First-principles data

compound; symmetry; system; theory; result; measured
Sc2YN3; Immm; -; PBEsol; "a-axis length 3.247 angstrom; unit-cell parameter b 4.625 angstrom; unit-cell parameter c 9.766 angstrom"; -
Al2NP; R3m; -; LDA; "a-axis length 3.422 angstrom; unit-cell parameter c 17.33 angstrom"; -
montroydite (HgO); Pnma; Br substituting for O, 1 in 16; r2SCAN+D3(BJ); "a-axis length 6.796 angstrom; unit-cell parameter b 5.674 angstrom; unit-cell parameter c 3.620 angstrom; average of the 2 shortest interatomic distances from the doping site 2.694 angstrom; ΔV_atom/V_atom 7.155 %"; -
NbP; I41md; -; PBE; "a-axis length 3.343 angstrom; unit-cell parameter c 11.43 angstrom; D_calc 6.441 g cm⁻³; average nearest-neighbor distance 2.540 angstrom; minimum nearest-neighbour distance 2.540 angstrom"; a = 3.335, c = 11.379 Å (non-centrosymmetric tetragonal, 300 K, powder XRD), density 6.54 g/cm³ (tetragonal, theoretical density)
Li2TaNbO6; R3; W substituting for Nb, 1 in 4; PBEsol; "a-axis length 5.144 angstrom; unit-cell parameter c 13.76 angstrom; average of the 6 shortest interatomic distances from the doping site 1.944 angstrom; ΔV_atom/V_atom -0.045 %"; -
PtMnSb; -; film with its surfaces parallel to the (110) planes, approximately 11 Å thick; PBE; "a-axis length 4.406 angstrom; unit-cell parameter b 6.231 angstrom; average nearest-neighbor distance 2.642 angstrom; thickness between the outermost atoms 9.178 angstrom"; -
Cu2GaAlS4; I-4; -; PBE; "a-axis length 5.357 angstrom; unit-cell parameter c 10.59 angstrom"; -
ZrHfCN; P3m1; Mo substitutional on Hf, substitution level 1/9; r2SCAN; "a-axis length 3.193 angstrom; unit-cell parameter c 5.517 angstrom; average of the 6 shortest interatomic distances from the doping site 2.255 angstrom; ΔV_atom/V_atom -0.988 %"; -
CuAu-ordered GaInSb2; -; -; PBEsol; "a-axis length 4.459 angstrom; unit-cell parameter c 6.349 angstrom; D_calc 5.631 g cm⁻³; average nearest-neighbor distance 2.707 angstrom; mean interatomic distance between gallium and its 4 nearest neighbouring atoms 2.675 angstrom"; -
Ga2NP; P3m1; Si substitutional on Ga (next to 1 N), doped with 5.56% silicon; PBE; "a-axis length 3.561 angstrom; unit-cell parameter c 5.872 angstrom; average distance from the dopant site to its nearest neighbor 1.786 angstrom; ΔV_atom/V_atom -0.096 %"; -
Ti5Ga4; P63/mcm; -; r2SCAN; "a-axis length 7.823 angstrom; unit-cell parameter c 5.396 angstrom"; a = 7.861, c = 5.452 Å (Ti5Ga4 type)
CuBa2O2Se; P4/mmm; -; PBE; "a-axis length 4.063 angstrom; unit-cell parameter c 7.571 angstrom"; -